r2SCAN+D3(BJ) gives sulphur trioxide (Cmcm) a calculated E_g (direct) of 3.965 eV. hybrid DFT (HSE06) predicts that PbHg2ZnTe4 (P-4m2) has a calculated E_g (direct) of 1.163 eV. B3PW91 predicts that A-type yttria (-3% strain applied along the [11-20] axis) has a calculated E_g (direct) of 6.363 eV. Measurements on unstrained Y2O3 (Ia-3) find a band gap of 5.6 eV (approximate value). PBEsol+D3(BJ) predicts that KLiZnO2 (C2/m) (+2.4% uniaxial strain along [001]) has a calculated E_g (direct) of 2.294 eV. hybrid DFT (HSE06) predicts that Ga2TeSe2 (P1) has a calculated E_g (direct) of 2.024 eV. hybrid DFT (HSE06) predicts that Zn3N2 (R-3c) (remark: doubtful) has a calculated E_g (direct) of 1.079 eV. As measured, Zn3N2 (Ia-3) has an optical gap of 1.28 eV (film, optical transmission). hybrid DFT (HSE06) predicts that Cs3NbO8 (I-42m) has a calculated E_g (direct) of 4.808 eV, a Hill-averaged shear modulus G_H of 10.46 GPa, a modulus of elasticity (Hill average) of 27.67 GPa, a single-crystal elastic constant C11 of 56.87 GPa, a single-crystal elastic constant C12 of 18.41 GPa and a single-crystal elastic constant C13 of 15.08 GPa. HSE06+D3 predicts that AlPGeS (P3m1) (in the AlPSiS lattice) has a calculated E_g (direct) of 2.800 eV, a Hill-averaged shear modulus G_H of 19.69 GPa, a modulus of elasticity (Hill average) of 50.27 GPa, a single-crystal elastic constant C11 of 149.8 GPa, a single-crystal elastic constant C12 of 35.73 GPa and a single-crystal elastic constant C13 of 10.45 GPa. HSE06+D3 predicts that C10H10O4Se2 (P-1) has a calculated E_g (direct) of 4.000 eV and a hole conductivity effective mass (directional harmonic mean) of 1.471 mₑ. hybrid DFT (HSE06) gives RuFeP4 (P2/m) (-1% biaxial strain in the (001) plane) (remark: doubtful: the k-points may have missed a band edge, or a crossing of bands) a calculated E_g (direct) of 2.066 eV. HSE06@PBE predicts that Mg2Cd3ZnO6 (P2/m) has a calculated E_g (direct) of 2.074 eV. CAM-B3LYP predicts that chalcopyrite copper gallium telluride has a calculated E_g (direct) of 3.567 eV. As measured, it has a band gap of 1.23 eV (chalcopyrite).